First-principles data

According to r2SCAN, Mg2PdAu5Zn2Al2 [P-3m1] has an atomic volume of 16 Å³/atom.
At the r2SCAN level, silver aluminum telluride [I-42d] shows an atomic volume of 31 Å³/atom. In experiments on AgAlTe2 (I-42d), the volume is 29.31 Å³/atom (diffraction).